Simulation summary

Compound	Space group	System	Method	Remark	Result	experimental value
wurtzite CdTe	-	-	DFT (PBE)	-	formation energy -0.5 eV/atom	CdTe (F-43m): formation enthalpy -92 kJ/mol, or -0.477 eV/atom (298 K)
Fe₂Co₂NiPt₃	I4mm, No. 107	-	DFT (PBEsol)	-	formation energy -0.1 eV/atom	-
beta-Ge₃N₄	P6₃/m, No. 176	-	PET-OMat-S (machine-learned potential)	-	volume 13 Å³/atom	-
MgZnO2	P3m1	(11-20) surface, 9.9 Å film	r2SCAN meta-GGA	-	electron affinity 3.2 eV	-
Ge₁₁AsSi₄	P3m1, No. 156	dopants on mutually distant sites	DFT (PBEsol)	doubtful	interaction energy of the pair (negative for attraction) 0.004 eV	-
La₃YO₆	P3m1, No. 156	neutral O vacancy (site 5 of 6), 40-atom supercell, elemental reference states	r2SCAN+rVV10	-	formation energy 7.0 eV	-
GeSb₂Se₂Te₂	R3m, No. 160	-	vdW-DF-cx	-	volume 29 Å³/atom	-
Na₂AgSb	Cmcm, No. 63	Ge substituting for Sb, with 12.5% germanium	DFT (PBE)	-	net spin moment of the cell 0.925 μB; largest spin moment on one atom 0.189 μB	-
InBi	-	(100) film, about 7 Å thick, with P for the outermost Bi	DFT (PBEsol)	doubtful: the gap is so narrow that the bands may be crossed or inverted	computed band gap 0.1 eV	-
ThHf3Pd12	P-3m1	-	MACE-MPA-0 (machine-learned potential)	-	formation energy -0.9 eV/atom	-
ZrTiSe4	-	sheet, under +0.5% of biaxial strain in its plane	DFT (PBEsol)	-	lattice constant a 3.626 Å; lattice constant b 6.286 Å; height between the outermost atoms 3.169 Å	-
MgCdZn2S4	P3m1	(11-20) surface, 9.8 Å film	DFT (PBE)	-	ionization potential 6.2 eV	-
CoAl(010) surface	C2/m, No. 12	3.9 Å thin film	DFT (PBE)	-	mean distance to the nearest neighbour 2.404 Å; distance between the film's outermost nuclei 2.388 Å; shortest distance between two atoms 2.323 Å	-
NbN	I4₁md, No. 109	-	BLYP	-	computed smallest direct gap 0.662 eV	-
HfTiO4	C2/m	-	PET-OMat-S (machine-learned potential)	-	volume 13 Å³/atom	-
In₄SnGeSi₂O₁₄	Cm, No. 8	-	DFT (PBEsol)	-	volume 13 Å³/atom	-
rhombohedral BiFeO₃	-	neutral Bi vacancy, 30-atom supercell, elemental reference states	DFT (PBEsol)	-	formation energy 3.4 eV	-
InGa3As2Sb2	P3m1	neutral As vacancy (next to 4 Ga), under +1.6% of biaxial strain in the (0001) plane, 32-atom cell, from the pure elements	DFT (PBE)	-	formation energy 2.3 eV	-
L12 NdPt₃	-	-	DFT (PBEsol)	-	lattice constant a 4.104 Å; density 17.52 g/cm³; mean distance to the nearest neighbour 2.902 Å; shortest distance between two atoms 2.902 Å	a = 4.059 Å (ordered Cu3Au type)
CaCl2	Fm-3m	neutral Cl vacancy, 24-atom cell	BLYP	-	net spin moment of the cell 1 μB; largest spin moment on one atom 0.046 μB	-
TaNbCo₄	F4̄3m, No. 216	neutral antisite Co on the Ta sublattice, simulation box of 24 atoms	DFT (PBEsol)	doubtful	net spin moment of the cell 5.75 μB	-
W2MoS6	Cm	sheet, 1 layer	rev-vdW-DF2	-	computed smallest direct gap 1.864 eV	-
SnPbI₄	P2/m, No. 10	-	PBE+D3(BJ)	-	volume 41 Å³/atom	-
CsRbO₂(100) surface	Imm2, No. 44	10.5 Å thin film	r2SCAN meta-GGA	-	ionization potential 2.1 eV	-
RuRh₂CoAl₄(110) surface	P4mm, No. 99	8.3 Å thin film	DFT (PBEsol)	-	surface energy 2.4 J/m2	-
SiC₃	P4̄m2, No. 115	-	DFT (PBE)	-	volume 8 Å³/atom	-
Ga₅PAs₄	Cm, No. 8	-	DFT (PBEsol)	-	lattice constant a 6.879 Å; lattice constant b 3.971 Å; lattice constant c 16.37 Å	-
Mg₂AsH	P4/mmm, No. 123	C substituting for As, sublattice concentration 1/8	DFT (PBEsol)	-	density of states within about 0.4 eV of the Fermi level 0.120 states/eV per atom	-
InGa₅N₆	R3, No. 146	Ni substituting for Ga (site 3 of 3), sublattice concentration 1/10	MS2	-	net spin moment of the cell 3 μB; largest spin moment on one atom 1.811 μB	-
SnPbSi4C5Ge	Cm	-	PET-OMAD-S (machine-learned potential)	-	bulk modulus 142 GPa	-
orthorhombic Ag₃Sn	-	-	DFT (PBE)	-	volume 19 Å³/atom	volume 18.49 Å³/atom (diffraction)
NbMoN₂	P3̄m1, No. 164	In substituting for Mo, sublattice concentration 1/8	DFT (PBEsol)	-	lattice constant a 2.936 Å; lattice constant c 11.05 Å; mean distance from the doped site to its 6 nearest neighbours 2.318 Å; change in volume per atom 1.661 %	-